| formula | symmetry | case | functional | remark | result | lab value |
|---|---|---|---|---|---|---|
| Ge₆H₁₈F₂N₂Pd | C2/m | - | rVV10 | - | volume 12 Å³/atom | - |
| SrNi₂Ga₂ | Fddd | - | HSE06 hybrid DFT | - | lowest optical phonon at the zone centre (negative if imaginary) 45.33 cm⁻¹ | - |
| RbK₄LiAs₂ | R-3m | - | MACE-MPA-0 (machine-learned potential) | - | elastic constant C44 3.89 GPa; Poisson's ratio (Hill average) 0.289; longitudinal speed of sound in a polycrystal 3.167 km/s; transverse speed of sound in a polycrystal 1.724 km/s; elastic Debye temperature 176.9 K | - |
| K₄AuI₂Cl | P-1 | - | HSE06 hybrid DFT | - | theoretical band gap 3.6 eV | - |
| W₂HfVN₄ | R3m | - | DFT (PBEsol) | - | net moment 0.1 μB/atom | - |
| Ba₄Bi₂Se | I4/mmm | - | MACE-MPA-0+D3(BJ) (machine-learned potential) | - | energy of formation -1.1 eV/atom | - |
| NaCaPbNbO₆ | F-43m | - | r2SCAN meta-GGA | - | theoretical band gap 2.5 eV | - |
| PbSnO3 | R-3 | on the lattice of CaSnO3 | HSE12s | - | theoretical band gap 3.0 eV | unstrained PbSnO3 (Fd-3m): band gap = 2.8 eV (powder, UV-vis diffuse reflectance) |
| NbCu₂Al | Fm-3m | - | DFT-LDA | - | volume 13 Å³/atom | - |
| TiNbW2C3 | Cm | - | PET-OMat-S (machine-learned potential) | - | volume 12 Å³/atom | - |
| AlAsSiS | P3m1 | +0.5% biaxial strain in the (0001) plane | RS-DDH | - | theoretical band gap 2.0 eV | - |
| CuInSn6 | R-3 | - | DFT (PBEsol) | - | density of states within about 0.2 eV of the Fermi level 0.470 states/eV per atom | - |
| La₄Ag₃Au | P4/mmm | at 1 GPa | HSE06 hybrid DFT | - | density of states within about 0.2 eV of the Fermi level 0.596 states/eV per atom | - |
| K2CaTiSe4 | P1 | - | DFT (PBEsol) | - | volume 26 Å³/atom | - |
| Ni₂AgCu₅ | C2/m | - | PET-OMat-S (machine-learned potential) | - | bulk modulus 148 GPa | - |
| KLaRu₂O₆ | P4/mmm | - | AM05 | - | theoretical band gap 0.0 eV | - |
| Pb₂SnTiO₆ | P4/mmm | - | SevenNet-0+D3(BJ) (machine-learned potential) | - | energy of formation -1.9 eV/atom | - |
| Fe₇Al₂ | P-3m1 | - | optB88-vdW+SOC | - | density of states within about 0.2 eV of the Fermi level 0.912 states/eV per atom; largest spin moment on one atom 2.225 μB; largest orbital moment on one atom, in size 0.063 μB | - |
| CoNiPd2 | P-6m2 | - | HSE06 hybrid DFT | - | net moment 0.9 μB/atom | - |
| C₆H₅NO₂ | P-1 | at 0.5 GPa | HSE06+D3 | - | volume 9 Å³/atom | C6H5NO2 (P-1) at ambient pressure: volume = 9.91 Å³/atom (295 K, diffraction) |
| ZrNb₂MoC₄ | R-3m | - | TASK | - | density of states within about 0.2 eV of the Fermi level 0.337 states/eV per atom | - |
| Ti2FeN | P63/mmc | - | DFT-LDA | doubtful | shear modulus (Hill average) 82.12 GPa; Young's modulus (Hill average) 220.8 GPa; elastic constant C11 429.4 GPa; elastic constant C12 136.1 GPa; elastic constant C13 142.7 GPa; elastic constant C33 429.8 GPa | - |
| germanium ditelluride | Pa-3 | - | r2SCAN meta-GGA | - | density 5.817 g/cm³; mean distance to the nearest neighbour 2.864 Å; lattice constant a 7.207 Å; mean distance from the Ge site to its 6 nearest neighbours 3.022 Å | - |
| MoZrN₂ | P-6m2 | - | r2SCAN meta-GGA | - | density 8.159 g/cm³; mean distance to the nearest neighbour 2.190 Å; lattice constant a 2.981 Å; lattice constant c 5.691 Å; mean distance from the Mo site to its 6 nearest neighbours 2.144 Å | - |
| BAl4PSb4 | R3m | - | DFT (PBEsol) | - | density of states within about 0.2 eV of the Fermi level 0.029 states/eV per atom | - |
| GaAl4P2As3 | I-4m2 | - | SG4 | - | elastic constant C13 59.50 GPa; elastic constant C33 116.1 GPa; elastic constant C44 53.45 GPa; Poisson's ratio (Hill average) 0.275; Vickers hardness (empirical estimate) 6.281 GPa; longitudinal speed of sound in a polycrystal 6.138 km/s | - |
| TCNE | P2₁/c | at 6 GPa | r2SCAN+D3(BJ) | - | volume 12 Å³/atom | - |
| tetrafluoromethane | Fdd2 | - | DD-PBE0 | - | theoretical band gap 16.8 eV | - |
| NaLaTi2O6 | P4/mmm | -2% biaxial strain in the (100) plane | DFT (PBEsol) | - | volume 11 Å³/atom | - |
| Pb₄Hf₃RuO₁₂ | P4/mmm | - | DFT (PBEsol) | - | volume 13 Å³/atom | - |
| AuTaF₆ | P4₂/mcm | - | r2SCAN0+SOC | - | theoretical band gap 4.2 eV | - |
| Na₃Al₃Ga₂N₆ | P-6 | - | DFT-LDA | - | energy of formation -0.6 eV/atom | - |